Calculated properties

Experimentally, unstrained CdCl2 (R-3m) has a band gap of 6.4 eV (single crystal, near-normal-incidence reflectance). At the PBE+D4 level, CdCl2 (space group No. 166) (+4.5% equibiaxial strain in (0001)) shows a calculated energy band gap of 3.0 eV.

At the MACE-MPA-0 (machine-learned potential) level, Cd2SSe (space group P3m1) (+3% biaxial strain in the (11-20) plane) shows a wavenumber of the lowest-lying optical phonon at the Brillouin zone centre (negative if imaginary) of 39.75 1/cm.

According to GGA-PBE, VTiO4 (space group No. 47) (-1.5% equibiaxial strain in (001)) has an a-axis lattice constant of 2.866 Å, a lattice parameter b of 6.436 Å, a c of 6.579 Å, a crystal density of 4.455 g/cm^3, a mean distance to the closest neighbouring atom of 1.925 Å and a minimum first-shell distance around Ti of 1.912 Å.

According to HSE06@PBE, a sheet of MoCl3 (+2.4% biaxial strain in its plane) has a calculated energy band gap of 0.6 eV.

According to GGA-PBEsol, Hg2AsI (space group R3m) (+1.6% biaxial strain in the (0001) plane, other dimensions held) has a D(E) averaged from about 0.2 eV below to about 0.2 eV above EF of 0.088 states/eV per atom, a strain energy per atom of 4.666 meV per atom and an average in-plane stress (tensile positive) of 1.360 GPa.

At the GGA-PBE level, BiZnK4As (space group No. 160) (+1% equibiaxial strain in (10-10)) shows a mean atomic volume of 42 Å^3/atom.

At the LAK level, CdIn2O4 (space group No. 139) (P = 4 GPa) shows a D(E) averaged from about 0.2 eV below to about 0.2 eV above EF of 0.076 states/eV per atom.

According to PET-OMAD-S (machine-learned potential), hexagonal InN (applied [11-20]–[0001] shear of +1.5%) has a wavenumber of the lowest-lying optical phonon at the Brillouin zone centre (negative if imaginary) of 78.70 1/cm.

According to GGA-PBE, SnSi6C7 (space group No. 160) (P = 8 GPa) has an electron band mass of 0.43 m_0.

At the GGA-PBEsol level, α-Ti (space group No. 194) ((0001) biaxial strain, ε∥ = +2.4%, ε⊥ = 0) shows a mean distance to the closest neighbouring atom of 2.858 Å, a minimum first-shell distance around Ti of 2.858 Å and a longest Ti bond length in the first coordination shell of 2.966 Å.

According to GGA-PBEsol, HfSiC2 (space group No. 186) (P = 2.5 GPa) has a mean atomic volume of 13 Å^3/atom.

According to PET-OMat-S (machine-learned potential), TaSiC2 (space group R3m) has a mean atomic volume of 12 Å^3/atom.

Measurements on unstrained NbLa3O7 (Cmcm) find a volume of 15.01 Å³/atom (diffraction). At the GGA-PBE level, NbLa3O7 (space group No. 63) (uniaxial strain ε = -4.5% along [100]) shows a mean atomic volume of 15 Å^3/atom.

At the AM05 level, ZnSiN2 (space group P3m1) shows a calculated smallest direct gap of 0.731 eV.

At the SevenNet-l3i5 (machine-learned potential) level, VTaCSi (space group R3m) shows a bulk modulus of 190 GPa.

At the WC level, pyrochlore Ta2Cd2O7 shows a calculated smallest direct gap of 2.454 eV.